Calculated properties

Calculations on orthorhombic Mn<sub>3</sub>Zn<sub>11</sub> (space group Immm) with MACE-MPA-0 (machine-learned potential) yield a heat of formation of 0.0 eV/atom.
Calculations on Sr2HfSnO6 (space group P4/mmm) with HSE06 hybrid DFT yield a computed minimum direct band gap of 4.835 eV.
With RPA@r2SCAN, we obtain for rhombohedral CrB<sub>3</sub> (space group R-3m) a heat of formation of -0.3 eV/atom.
Calculations on alpha-Ga<sub>2</sub>O<sub>3</sub> with WC yield a computed VBM–CBM gap of 2.7 eV. Experimentally, it has a band gap of 5.1 eV (α, corundum).
With HSE06+D3, we obtain for orthorhombic C<sub>4</sub>H<sub>6</sub>N<sub>2</sub>Te<sub>2</sub>Ge (space group Pmmn) (1 GPa) a computed VBM–CBM gap of 3.3 eV.
Calculations on triclinic C<sub>30</sub>H<sub>12</sub>O<sub>4</sub> (space group P-1) with mBEEF yield a computed VBM–CBM gap of 1.5 eV. Measurements on C30H12O4 (P-1) find an optical gap of 2.2 eV (film, UV-vis absorption onset).
Calculations on chalcopyrite AgInSe2 (space group I-42d) (+0.5% biaxial strain in the (110) plane) with HSE06 hybrid DFT yield a computed minimum direct band gap of 0.980 eV, a strain energy per atom of 0.316 meV atom⁻¹ and an average in-plane stress (σ<sub>xx</sub> + σ<sub>yy</sub>)/2 (tensile > 0) of 0.362 GPa. Experiment gives unstrained AgInSe2 (chalcopyrite, I-42d) a band gap of 1.23 eV (200 K, optical absorption).
With DFT (PBEsol), we obtain for orthorhombic Ca<sub>2</sub>RuO<sub>4</sub> (space group Cmce) (4 GPa) a mean density of states in a window of roughly ±0.4 eV centred on E<sub>F</sub> of 0.410 states/eV per atom, a spin polarization ratio near the Fermi energy of -9.21 % and a largest on-site spin moment of 0.751 μ_B. Measurements on Ca2RuO4 (Pbca) find an ordered moment of 1.3 μB (for Ru, by neutron diffraction, on a powder).
With HSE06 hybrid DFT, we obtain for orthorhombic AuTl (space group Pnma) (remark: without LO-TO splitting) a highest phonon wavenumber at q = 0 (without LO–TO splitting) of 114 cm-1.
Calculations on cubic Hf<sub>3</sub>Pt (space group Pm-3n) with DFT (PBEsol) yield a heat of formation of -0.5 eV/atom.
With TM, we obtain for Mo4GaGeC2 (space group P-6m2) (-4.5% uniaxial strain along [0001]) a mean density of states in a window of roughly ±0.2 eV centred on E<sub>F</sub> of 0.525 states/eV per atom.
Calculations on orthorhombic K<sub>2</sub>SBr<sub>3</sub>Cl<sub>3</sub> (space group Fmm2) with WC yield a computed VBM–CBM gap of 1.5 eV.